First-principles data

| Compound | Space group | Case | Method | Volume [Å³/atom] | lab value |
|---|---|---|---|---|---|
| AuIn4 | Ccce | (010) biaxial strain, ε = +2% | PET-MAD-S 1.6 (machine-learned potential) | 24.8 | - |
| GaAlSb2 | R3m | - | PET-MAD-S 1.6 (machine-learned potential) | 29.2 | - |
| Ge5Si9 | R3m | - | PBEsol | 20.9 | - |
| ZrSn2TiO8 | I-4 | - | rigid-ion Morse (force field) | 11.2 | - |
| GeBr4 | P-43m | (001) biaxial strain, ε = +1.5% | rev-vdW-DF2 | 35.9 | unstrained GeBr4 (P21/c): volume 34.68 Å³/atom (93 K, diffraction) |
| hexagonal close-packed Ni | - | - | PW91 | 10.9 | Ni (Fm-3m): volume 10.94 Å³/atom (diffraction) |
| NbWSe3Te | P3m1 | (0001) biaxial strain, ε = +3% | r²SCAN+rVV10 | 23.8 | - |
| GaAl2N3 | Cm | [100] axis strained uniaxially by -2.4% | PBE | 10.9 | - |
| Sn4SSe5Te2 | P3m1 | (0001) biaxial strain, ε = +1% | PBE+D3 | 28.0 | - |
| Cd5PbSe6 | P-3m1 | - | LDA | 22.7 | - |
| Mg5Zn2O7 | C2/m | - | rigid-ion Morse (force field) | 9.4 | - |
| Ti2HgC2 | P4mm | +0.75% uniaxial strain along [110] | PBE | 17.3 | - |
| Sc3CoBC3 | Cm | [100] axis strained uniaxially by -1.5% | PBE | 11.5 | - |
| InNbO4 | Cmmm | - | PET-OMat-S (machine-learned potential) | 12.9 | InNbO4 (P2/c): volume 11.96 Å³/atom (diffraction) |
| Hf2ZrO6 | P-3m1 | - | r2SCAN | 10.9 | - |
| CrNbO4 | Cmcm | - | SevenNet-0 (machine-learned potential) | 13.3 | - |
| WN | P6_3/mmc | - | MACE-MPA-0 (machine-learned potential) | 9.9 | WN (P-6m2): volume 10.23 Å³/atom (diffraction) |
| Sb4Bi3I3 | C2/m | - | PET-OMat-S (machine-learned potential) | 37.8 | - |
| rock-salt ZrC | Fm-3m | - | PBE | 13.2 | volume 12.98 Å³/atom (298 K, diffraction) |
| InAlO3 | Imma | -1% biaxial strain in the (010) plane | CHGNet 0.3.0+D3(BJ) (machine-learned potential) | 10.0 | - |
| AlTaO4 | C2/c | (001) biaxial strain, ε = +0.75% | SevenNet-0 (machine-learned potential) | 9.7 | unstrained AlTaO4 (C2/m): volume 11.73 Å³/atom (diffraction) |
| Mn2PI | P3m1 | - | rev-vdW-DF2 | 23.1 | - |
| Gd2EuO3 | Imm2 | [100] axis strained uniaxially by +1.5% | PBE | 20.0 | - |
| cubic RbPbBr3 | - | - | PBEsol | 40.5 | - |